Calculated properties

With PBE+U, we obtain for orthorhombic AlGdDy in Pnma a volume of 26.9 Å³ per atom.
Calculations on CoTi in Pm-3m with PBE yield a volume of 13.1 Å³ per atom.
With PBEsol, we obtain for monoclinic Ta6CN5 in P2/m a volume of 10.6 Å³ per atom.
Calculations on cinnabar-type HgSe (biaxially strained by +1.5% in the (10-10) plane) with r2SCAN+D3(BJ) yield a volume of 26.9 Å³ per atom. When unstrained HgSe (F-43m) is measured, the volume is 27.98 Å³/atom (diffraction).
Calculations on rhombohedral MoWCrC2 in R3m with PET-OMat-S (machine-learned potential) yield a volume of 11.0 Å³ per atom.
With LDA, we obtain for rock-salt ZrN a volume of 11.5 Å³ per atom. In the lab, ZrN (Fm-3m) shows a volume of 11.99 Å³/atom (diffraction).
Calculations on tetragonal Ba3GeO5 in I4/mcm (biaxially strained by +0.5% in the (001) plane) with PBE yield a volume of 18.0 Å³ per atom.
With SevenNet-0 (machine-learned potential), we obtain for rhombohedral CuZn2GeO4 in R3m a volume of 12.5 Å³ per atom.
Calculations on cubic NiLi in Pm-3m with PBE yield a volume of 11.2 Å³ per atom.
Calculations on tetragonal ordered Li3OCl0.5Br0.5 in P4/mmm (+3.6% uniaxial strain parallel to [001]) with r2SCAN+D4 yield a volume of 11.9 Å³ per atom.
Calculations on tetragonal ordered FeNi2Ge0.5Si0.5 in P4/mmm with LDA yield a volume of 10.6 Å³ per atom.
Calculations on orthorhombic Sn4Cu in Ccce with RPBE yield a volume of 25.9 Å³ per atom.
With PBE+D3(BJ), we obtain for P-AuBr a volume of 27.3 Å³ per atom. When it is measured, the volume is 28.02 Å³/atom (diffraction).
Calculations on orthorhombic ordered Sn0.5Ge0.5O in Cmc2_1 (at 4.5 GPa) with rev-vdW-DF2 yield a volume of 14.8 Å³ per atom.
With PET-MAD-S 1.6 (machine-learned potential), we obtain for rhombohedral WTaCSi in R3m (biaxially strained by -2% in the (0001) plane) a volume of 13.1 Å³ per atom.
With PBEsol, we obtain for BaCaGa2Bi2 in P2/m (+2.4% uniaxial strain along [100]) a volume of 30.8 Å³ per atom.
With rev-vdW-DF2, we obtain for monoclinic ordered Sn0.25Ge0.75Se0.75Te0.25 in Pm (+1.5% uniaxial strain parallel to [010]) a volume of 25.8 Å³ per atom.
With MACE-MPA-0 (machine-learned potential), we obtain for orthorhombic ordered BaZr0.5Ti0.5O3 in Pmm2 (biaxially strained by -1.5% in the (001) plane) a volume of 14.3 Å³ per atom.
Calculations on rhombohedral Cd7S5Se2 in R3m (+1% uniaxial strain parallel to [1-100]) with PET-MAD-S 1.6+D3(BJ) (machine-learned potential) yield a volume of 25.9 Å³ per atom.
Calculations on Si with SCAN yield a volume of 20.1 Å³ per atom. In experiments on it, the volume is 20.02 Å³/atom (298 K, diffraction).
Calculations on monoclinic Ni2PtPd in P2/m with SevenNet-0 (machine-learned potential) yield a volume of 13.5 Å³ per atom.
With PBEsol, we obtain for tetragonal La2CH2 in I-4m2 (at 6 GPa) a volume of 21.0 Å³ per atom.
With PBE, we obtain for orthorhombic Cd7S2Se5 in Immm (Immm atomic arrangement with 29% mixed pairs) a volume of 22.8 Å³ per atom.
With PET-OMat-S (machine-learned potential), we obtain for SnGeO4 in P21/c (-1.5% biaxial strain in the (100) plane) a volume of 10.9 Å³ per atom.